Calculated properties

Fe4Pt6CoNi (P4/mmm, tetragonal), at p = 6 GPa / DFT-HSE06 / net magnetization 1.52 μB per atom
NbNi2 (Fd-3m, cubic), (001) biaxial strain, ε = +1.6% / LAK / average DOS within approximately ±0.2 eV of the Fermi level 1.649 states/eV per atom
Y3ScO6 (R3, rhombohedral), -1.6% [0001] uniaxial strain / DFT-r2SCAN (remark: doubtful) / direction-averaged hole mass m_h (harmonic mean) 2.508 m₀
Ir4Co4Si3Ge (Pm, monoclinic) / PBEsol+DMFT / max. long-lived d moment (PM state) 0.425 μB / maximum instantaneous local moment of a d shell 1.460 μB / QP mass enhancement 1.564
Pb4CdS4Te (I4/m), +1% uniaxial strain along [100] / DFT-HSE06 / cell length c 5.978 Å / density 7.288 g/cm³ / avg. NN distance r_NN 2.796 Å / distance from lead to the closest atom in its first coordination shell 2.765 Å / maximum first-shell Pb–neighbour separation r_max 3.421 Å / average strain perpendicular to the loading direction -0.227 %
ZnSnP14 (Pnma, orthorhombic), +1.5% [010] uniaxial strain / DFT-HSE06 / theoretical E_g (direct) 1.918 eV / ΔE vs. the undeformed cell 2.639 meV atom⁻¹ / uniaxial stress (tension positive) 2.581 GPa [lab value: unstrained ZnSnP14 (Pnma): band gap = 1.6 eV]
Zr3CrAl2C2 (P3m1, trigonal) / HSEsol (remark: doubtful) / average volume per atom 15.8 A^3/atom
AgInSe2 (P42/m) / SevenNet-0 (machine-learned potential) / average volume per atom 39.8 A^3/atom [lab value: AgInSe2 (I-42d): volume = 27.00 Å³/atom (diffraction)]
Na2HgSiSe3Te (Cm, monoclinic) / PET-MAD-S 1.6 (machine-learned potential) / E_f -0.72 eV/atom
tantalum nitride (P6_3/mmc, hexagonal), cell parameters taken from HfN / DFT-r2SCAN / average DOS within approximately ±0.2 eV of the Fermi level 0.222 states/eV per atom
In2Ga3AlAs6 (C2, monoclinic), C2 ordered phase, 36% dissimilar pairs / DFT-PBEsol / E_f -0.28 eV/atom
Fe2Co (P-3m1, trigonal), (0001) biaxial strain, ε = -2.4% / DFT-PBEsol / unit cell dimension a 3.859 Å / cell length c 2.476 Å / density 8.869 g/cm³ / avg. NN distance r_NN 2.375 Å / distance from cobalt to the closest atom in its first coordination shell 2.375 Å / maximum first-shell Co–neighbour separation r_max 2.476 Å
Sc2Ru3Co (R-3m), -1% uniaxial strain along [0001] / DFT-r2SCAN / average DOS within approximately ±0.2 eV of the Fermi level 0.733 states/eV per atom / spin polarisation near the Fermi level -24.18 % / maximum local spin moment 1.453 μB / m_L (most magnetic element) 0.083 μB / ΔE vs. the undeformed cell 1.244 meV atom⁻¹ / uniaxial stress (tension positive) -2.412 GPa
Ni5Sn (R32, rhombohedral), ↑↓↑↓ spin stacking of (10-10) planes / AM05 (remark: doubtful: it includes the strain energy of another functional's geometry) / total energy minus that of the run with ferromagnetic starting moments 0.15 meV per Ni atom
Na4WO5 (I4, tetragonal) / DFT-HSE06 / theoretical E_g (direct) 5.272 eV
V3Co (Pm-3n, cubic), uniaxial ε_[001] = -3%, ε_⊥ = 0 / DFT-HSE06 / theoretical band gap 0.00 eV
CH2N4 (P1) / r2SCAN+D3(BJ) / unit cell dimension a 3.519 Å / unit cell dimension b 4.656 Å / cell length c 4.880 Å / density 1.663 g/cm³ / avg. NN distance r_NN 1.168 Å [lab value: a = 3.725, b = 4.773, c = 4.936 Å (293 K, X-ray diffraction, on the paper's own axes)]
Sc5Co4Sb (P4/mmm) / DFT-r2SCAN / average DOS within approximately ±0.2 eV of the Fermi level 0.421 states/eV per atom / spin polarisation near the Fermi level 12.94 % / maximum local spin moment 1.278 μB
Fe3Pt2Ni (C2/m, monoclinic), at p = 6 GPa / DFT-PBEsol / net magnetization 1.58 μB per atom
In6AlGaP8 (Amm2) / DFT-HSE06 / theoretical band gap 1.81 eV
Cu2CdSiO2Te2 (C2, monoclinic) / DFT-r2SCAN / E_f -0.84 eV/atom
chalcopyrite CuGaS2 (I-42d), -3.6% biaxial strain in the (110) plane / B1WC / theoretical band gap 2.20 eV [lab value: unstrained CuGaS2 (I-42d): band gap = 2.43 eV]
TiFe4Ir (F-43m, cubic), -2.4% [001] uniaxial strain / MACE-MPA-0 (machine-learned potential) / ΔE vs. the undeformed cell 4.791 meV atom⁻¹ / uniaxial stress (tension positive) -5.016 GPa
CuSbSeTe (R-3m) / rev-vdW-DF2 / direction-averaged hole mass m_h (harmonic mean) 0.424 m₀